DFT results

When Hf₂AlN MAX phase is calculated with PBEsol, the lowest zone-centre optic mode frequency (negative when imaginary) is 58.62 1/cm.
We ran r²SCAN on Mo₃RhPt₂ (P4/mmm, tetragonal) and found that its cell volume per atom is 14.9 Å3/atom.
When K₂Li₂SSe (P4mm, tetragonal) is calculated with PBEsol, the length of lattice vector a is 4.358 Å, the c is 7.050 Å, the density is 2.519 g cm⁻³ and the avg. NN distance rNN is 2.770 Å.
When Sr₂RuGa (R3m, rhombohedral) (under 3 GPa) is calculated with HSE06, the lowest zone-centre optic mode frequency (negative when imaginary) is 78.52 1/cm.
We ran r²SCAN on ZrInGa₂ (I-4m2, tetragonal) and found that its DOS near EF (about ±0.2 eV) is 0.262 states/eV per atom, its Fermi velocity averaged over the Fermi surface is 8.101 10⁵ m/s, its free-carrier plasma energy averaged over all directions is 5.078 eV, its ħω_p,ab is 5.228 eV, its intraband plasma frequency ωp (E ∥ c) is 4.762 eV and its ρ0λ averaged over transport directions is 16.57 10⁻¹⁶ Ω m².
When SrMg₂PAs (I4mm, tetragonal) is calculated with PBEsol (remark: without LO-TO splitting), the top zone-centre optical mode is 334 1/cm.
When BeCu2SiS4 (I-42m) (+3% biaxial strain in the (100) plane) is calculated with r²SCAN, the energy difference ΔE with respect to the unstrained lattice is 11.03 meV/atom and the mean biaxial stress (tension positive) is 3.446 GPa.
When CaCd₂ZnS₄ (R3m, rhombohedral) is calculated with LDA, the cell volume per atom is 24.0 Å3/atom.
When Al₂In₂NPAs₂ (Amm2, orthorhombic) is calculated with PET-OMat-S (machine-learned potential), the cell volume per atom is 21.8 Å3/atom.
When r-boron nitride (R3m, rhombohedral) (under 3 GPa) is calculated with LDA (remark: without LO-TO splitting), the top zone-centre optical mode is 1430 1/cm. Experimentally, BN (rhombohedral, ABC stacking, R3m) at ambient pressure has a highest zone-centre phonon of 1366 cm⁻¹ (powder, Raman spectroscopy).
When D019 WCo₃ is calculated with EAM (force field) (remark: without LO-TO splitting), the top zone-centre optical mode is 297 1/cm.
We ran rVV10 on zirconium disulphide (ZrS₂) (R-3m, rhombohedral) (-0.5% biaxial strain parallel to (0001)) (remark: without LO-TO splitting) and found that its top zone-centre optical mode is 335 1/cm. Experimentally, unstrained ZrS2 (P-3m1) has a highest zone-centre phonon of 335 cm⁻¹ (Raman at room temperature).
We ran r2SCAN+rVV10 on Y₃RuZn₂ (P4/mmm, tetragonal) and found that its DOS near EF (about ±0.2 eV) is 0.724 states/eV per atom.
We ran PBEsol on Y3NiAl3Ge2 (P-62m) and found that its ΔEf is -0.80 eV atom⁻¹.
We ran vdW-DF-C09 on Sr₂Cu (Pnnm, orthorhombic) (remark: without LO-TO splitting) and found that its top zone-centre optical mode is 155 1/cm.
When Cu₃AuIn₈ (Pm-3m, cubic) is calculated with PBEsol, the computed electronic band gap is 0.00 eV.
When GaAl₂As₃ (P31m, trigonal) is calculated with PBEsol, the second-order elastic constant C13 is 34.18 GPa, the second-order elastic constant C33 is 149.5 GPa, the second-order elastic constant C44 is 32.02 GPa, the Hill-averaged Poisson ratio is 0.267, the empirically predicted hardness HV is 5.953 GPa and the polycrystalline longitudinal elastic wave velocity vl is 5.409 km s⁻¹.
When La4Ga2Si5Ge (C2) is calculated with r²SCAN, the ΔEf is -0.77 eV atom⁻¹.
We ran HSE06 on TiGaB (P-6m2, hexagonal) and found that its second-order elastic constant C33 is 266.7 GPa, its second-order elastic constant C44 is 129.8 GPa, its Hill-averaged Poisson ratio is 0.246, its polycrystalline longitudinal elastic wave velocity vl is 7.264 km s⁻¹, its speed of sound (shear waves, polycrystal) is 4.216 km s⁻¹ and its θD from elastic constants is 607.1 K.
We ran PBEsol on La₄Ga₃Si₅ (Cm, monoclinic) and found that its bulk modulus is 81 GPa.
We ran r²SCAN on ThOsH₆ (R-3m, rhombohedral) (+2% biaxial strain parallel to (10-10)) and found that its computed electronic band gap is 2.33 eV.
We ran LDA on magnesium fluosilicate (MgSiF₆) (Fm-3m, cubic) and found that its ΔEf is -3.60 eV atom⁻¹.
We ran PBEsol on KBaSb (P6₃/mmc, hexagonal) and found that its computed electronic band gap is 0.00 eV.
When Ti₂CuHg (P4/mmm, tetragonal) is calculated with OFR2, the cell volume per atom is 15.9 Å3/atom.